Computed values

formula; space group; system; method; remark; result; experiment
Zr2HfTaGe4; Pmmm; 2 + 2 superlattice; DFT (PBE); -; density of states within about 0.4 eV of the Fermi level 0.480 states/eV per atom; -
α-iron(II) sulfate; -; -; DFT (PBE); -; volume 12.0 Å³ per atom; FeSO4 (Pnma): volume = 11.81 Å³/atom (293 K, diffraction)
Cr2VNbTi2N6; P-3m1; 2 + 2 superlattice; DFT-LDA; -; net magnetic moment 0.30 μB per atom; -
w-aluminum nitride; -; -; DFT (PBE); -; "mean electronic relative permittivity 4.474; long-wavelength refractive index (mean over directions) 2.115; birefringence (extraordinary less ordinary index) 0.052"; electronic permittivity = 4.6, refractive index = 2.15 (infrared)
Pt3As; I4/mmm; -; DFT (PBEsol); -; density of states within about 0.4 eV of the Fermi level 0.560 states/eV per atom; -
Au3Ag3Li2; P-3m1; 2 + 2 superlattice; DFT (PBEsol); -; "density 12.13 g/cm³; mean distance to the nearest neighbour 2.764 Å; lattice constant a 5.576 Å; lattice constant c 9.441 Å; mean distance from Ag to its 12 nearest neighbours 2.828 Å; mean distance from Au to its 12 nearest neighbours 2.821 Å"; -
OsAsP; P2/m; 1 + 1 superlattice; DFT (PBEsol); doubtful; "mean electronic relative permittivity 19.08; long-wavelength refractive index (mean over directions) 4.368"; -
Sb2Te3; -; sheet; DFT (r2SCAN); doubtful: it includes the strain energy of another functional's geometry; formation energy -0.11 eV per atom; -
MoTe2; -; sheet, two layers, turned 180°, Te over a hollow; hybrid DFT (HSE06); -; electron affinity 3.62 eV; -
dhcp aluminum; -; -; DFT (r2SCAN); -; "density 2.815 g/cm³; mean distance to the nearest neighbour 2.818 Å; lattice constant a 2.818 Å; lattice constant c 9.260 Å; mean distance from Al to its 12 nearest neighbours 2.824 Å"; Al (cubic, Fm-3m): density = 2.7 g/cm³ (293 K)
Zr2Sn2S4SeTe3; Pm; 2 + 2 superlattice; DFT (r2SCAN); -; calculated band gap 0.00 eV; -
ZrTiN2; P4/nmm; 2 + 2 superlattice; DFT (PBE); -; volume 11.0 Å³ per atom; -
NbTaCN; P-6m2; 4 + 4 superlattice; MS2; -; density of states within about 0.4 eV of the Fermi level 0.457 states/eV per atom; -
Hf2PbBaO6; P4/mmm; -; vdW-DF-cx; doubtful; mean electron effective mass 0.84 electron masses; -
PbSe (lead(II) selenide); -; isolated sheet, two layers, parallel, Pb over a hollow; rev-vdW-DF2; -; "lattice constant a 4.113 Å; mean distance to the nearest neighbour 2.827 Å; height between the outermost atoms 5.771 Å; spacing of the two layers' centres 4.237 Å"; -
SnS2 (tin(IV) sulfide); -; isolated sheet, two layers, parallel, S over Sn; HSEsol; -; electron affinity 5.28 eV; -
CrSe2 (chromium diselenide); -; isolated sheet, two layers, parallel, Se over a deeper Se; DFT-LDA; -; "density of states within about 0.2 eV of the Fermi level 0.780 states/eV per atom; spin polarisation near the Fermi level 81.33 %; largest spin moment on one atom 2.301 μB; binding energy of the two layers 0.394 J/m²"; -
La2SbF2Cl; P4mm; -; PBE0; -; calculated band gap 1.39 eV; -
InBr (indium(I) bromide); Cmcm; -; DFT (PBE); -; hole mass (harmonic mean over directions) 0.248 m_e; -
TlScSe2; R-3m; -; DFT (PBE); -; formation energy -1.26 eV per atom; -
Bi3Th; Pm-3m; -; LDA (VWN); -; calculated band gap 0.00 eV; -
Zn3Na2Te4; P-43m; -; DFT (PBE); -; hole mass (harmonic mean over directions) 0.231 m_e; -
Mn3InC; Pm-3m; -; DFT (r2SCAN); -; calculated band gap 0.00 eV; -
NaAgIn2Se4; I-4; 1 + 1 superlattice; DFT (r2SCAN); -; mean electron effective mass 0.15 electron masses; -